First-principles data

We ran SCAN+rVV10 on pyrite-type SiN₂ (+1.2% (001) biaxial strain) and found that its volume per atom is 7.4 Å3/atom.
When Sr₂FeZnO₆ (space group Fm3̄m, cubic) (external pressure of 3 GPa) is calculated with r²SCAN, the magnetic moment per atom is 0.40 μB/atom.
When C₆H₅NO₃ (space group P2₁/m, monoclinic) (external pressure of 2 GPa) is calculated with rev-vdW-DF2, the electron band mass is 1.93 m_e.
When LiNbO3-type zinc metastannate is calculated with r²SCAN, the volume per atom is 11.2 Å3/atom.
We ran HSE on Zr₆CSb (space group R3̄, rhombohedral) and found that its average DOS within approximately ±0.2 eV of the Fermi level is 0.324 states/eV per atom, its G_Hill is 61.85 GPa, its VRH-averaged elastic modulus E is 157.7 GPa, its single-crystal elastic constant C11 is 201.6 GPa, its single-crystal elastic constant C12 is 69.20 GPa and its single-crystal elastic constant C13 is 75.29 GPa.
We ran rev-vdW-DF2 on HBr (hydrogen bromide) (space group P6₃/mmc, hexagonal) and found that its relative energy E_rel (reference: Cmc21 structure) is 402.1 meV/atom.
When Mo3S2Se4 (space group Cm) is calculated with r²SCAN+D3(BJ), the E_f is -0.85 eV/atom.
When RbNdO₂ (space group R3̄m, rhombohedral) is calculated with SevenNet-l3i5 (machine-learned potential), the E_f is -2.57 eV/atom.
When GdNi₄Ga₂Al (space group R3̄m, rhombohedral) is calculated with r²SCAN, the volume per atom is 14.3 Å3/atom.
We ran GGA-PBEsol on Bi4Ti3O12 (space group I4/mmm) (at 7.5 GPa) and found that its median optical transition energy is 5.569 eV.
We ran HSE06+D3 on C₆I₆ (hexaiodobenzene) (space group P2₁/c, monoclinic) (-1.5% (001) biaxial strain) and found that its electron band mass is 0.61 m_e.
We ran HSE on Co₄Al₃Si (space group P4/mmm, tetragonal) (external pressure of 5 GPa) and found that its volume per atom is 10.8 Å3/atom.
When MgZn₄Se₅ (space group I4/mmm, tetragonal) is calculated with GGA-PBEsol, the E_f is -0.57 eV/atom.
We ran HISS on LaRuIrAsP (space group C222, orthorhombic) and found that its average DOS within approximately ±0.2 eV of the Fermi level is 0.274 states/eV per atom.
When La₄Pd₃Rh (space group P1̄, triclinic) (-1% (001) biaxial strain) is calculated with GGA-PBEsol, the average DOS within approximately ±0.4 eV of the Fermi level is 0.695 states/eV per atom, the total energy per atom referenced to zero strain is 1.284 meV/atom and the mean in-plane normal stress in the tension-positive convention is -0.875 GPa.
We ran rev-vdW-DF2 on Ta₂ZnC (space group R3̄m, rhombohedral) and found that its volume per atom is 14.2 Å3/atom.
When Zr₃AlS (space group Cmcm, orthorhombic) is calculated with LDA, the volume per atom is 19.1 Å3/atom.
When Fe₂B (diiron boride) (space group I4/mcm, tetragonal) (external pressure of 4.5 GPa) is calculated with GGA-PBEsol, the a is 4.961 angstrom, the c is 4.127 angstrom, the ρ_calc is 8.009 g/cm³, the average nearest-neighbor distance is 2.102 angstrom, the minimum first-shell distance around B is 2.064 angstrom and the distance from B to its farthest first-shell neighbor is 2.121 angstrom. Experiment gives Fe2B (I4/mcm) at ambient pressure a density of 7.3 g/cm³ (298 K). Experiment gives Fe2B (tetragonal, I4/mcm) at ambient pressure a = 5.11 Å.
We ran PET-MAD-S 1.6 (machine-learned potential) on CsZn₄N₂As (space group P4/mmm, tetragonal) and found that its E_f is -0.07 eV/atom.
We ran MACE-MPA-0 (machine-learned potential) on Co₄PdFe (space group Pmm2, orthorhombic) and found that its E_f is 0.03 eV/atom.
When BaSrTiS₄ (space group I4mm, tetragonal) is calculated with TASK (remark: doubtful), the electron band mass is 0.23 m_e.
When Mo₃Pt₁₂Al (space group P4/mmm, tetragonal) is calculated with PET-OMat-S (machine-learned potential), the lowest q = 0 optical phonon frequency ν_opt (minus sign if imaginary) is 43.59 cm⁻¹.
We ran LAK on rock-salt InAs (space group Fm-3m) (at 1 GPa) and found that its volume per atom is 23.9 Å3/atom. In the lab, InAs (F-43m) at ambient pressure shows a volume of 27.79 Å³/atom (diffraction).
We ran r²SCAN on Nb2MoNi (space group P4/mmm) and found that its average DOS within approximately ±0.2 eV of the Fermi level is 0.928 states/eV per atom, its average Fermi velocity is 3.299 10⁵ m/s, its G_Hill is 60.10 GPa, its VRH-averaged elastic modulus E is 164.5 GPa, its single-crystal elastic constant C11 is 340.4 GPa and its single-crystal elastic constant C12 is 169.0 GPa.